Computed values

Task: estimate the HSE06 result for ordered AgCl0.5I0.5 [P3m1] (+1.5% uniaxial strain along [11-20]).
Answer: computed band gap 1.65 eV

Measurements on Sr2CrO4 (Pna21) find a volume of 14.80 Å³/atom (diffraction).
Task: estimate the GGA-PBEsol result for α-Sr2CrO4 (spins parallel).
Answer: cell volume per atom 12.6 Å^3/atom

Q: What does SOGGA give for Hf3ScGe4Sb4 [P-1] (remark: doubtful: it includes the strain energy of another functional's geometry)?
A: The energy difference ΔE with respect to the I4mm ordered configuration is 0.627 meV/atom.

Q: What does BEEF-vdW give for ordered Cd0.625Hg0.375S [P3m1] (P3m1 order with 12% unlike pairs)?
A: The total energy with respect to the P3m1 configuration with 25% unlike-atom pairs is -0.601 meV/atom.

Q: What does GGA-PBEsol give for Zn8SSe7 [P3m1]?
A: The effective mass of electrons is 0.11 mₑ.

Task: estimate the PBEsol+DMFT result for MgMnRu2 [R-3m] (+3% biaxial strain in the (0001) plane).
Answer: largest persistent d-electron local moment in the paramagnet 2.862 Bohr magnetons and max. instantaneous d moment 3.213 Bohr magnetons

Q: What does OFR2 give for NbMo3SSe7 [P3m1] (+1.6% biaxial strain in the (0001) plane)?
A: The computed band gap is 0.00 eV.

Task: estimate the PET-OMat-S (machine-learned potential) result for In3Ga4SbAs6 [Cm] (+2% biaxial strain in the (001) plane).
Answer: E(ε) − E(0) 7.096 meV/atom and mean in-plane normal stress in the tension-positive convention 2.049 GPa

Task: estimate the SevenNet-0 (machine-learned potential) result for Pb3Cd2Se5 [R-3m] (remark: without LO-TO splitting).
Answer: highest-frequency Γ mode without LO–TO splitting 154 1/cm

Q: What does MACE-MPA-0 (machine-learned potential) give for Mo3CAs [Cmcm] (+1.5% biaxial strain in the (001) plane, other dimensions held)?
A: The E(ε) − E(0) is 7.461 meV/atom and the mean in-plane normal stress in the tension-positive convention is 5.761 GPa.

Task: estimate the PET-OMat-S (machine-learned potential) result for ordered Cs0.5Rb0.5CuSb0.5P0.5 [P-3m1] (remark: without LO-TO splitting).
Answer: highest-frequency Γ mode without LO–TO splitting 247 1/cm

Task: estimate the TPSS result for CS2 [P42/mnm] (remark: doubtful).
Answer: effective mass of electrons 1.50 mₑ

Q: What does GGA-PBEsol give for MoCr2C [Cmcm] (+1.5% uniaxial strain along [100])?
A: The cell volume per atom is 10.4 Å^3/atom.

Q: What does rVV10 give for C12H8N2Se4 [P-1]?
A: The G_Hill is 8.62 GPa, the polycrystalline Young's modulus (Hill) is 22.49 GPa, the ν (Hill average) is 0.304 and the reciprocal of the direction-averaged inverse hole effective mass is 1.409 mₑ.

Q: What does M06-SX give for Hf2ZrGeO8 [Cmmm]?
A: The computed smallest direct gap is 4.692 eV.

Task: estimate the PBEsol+SOC result for HfMn2AsP [P4/nmm].
Answer: magnetization M 0.50 μB/atom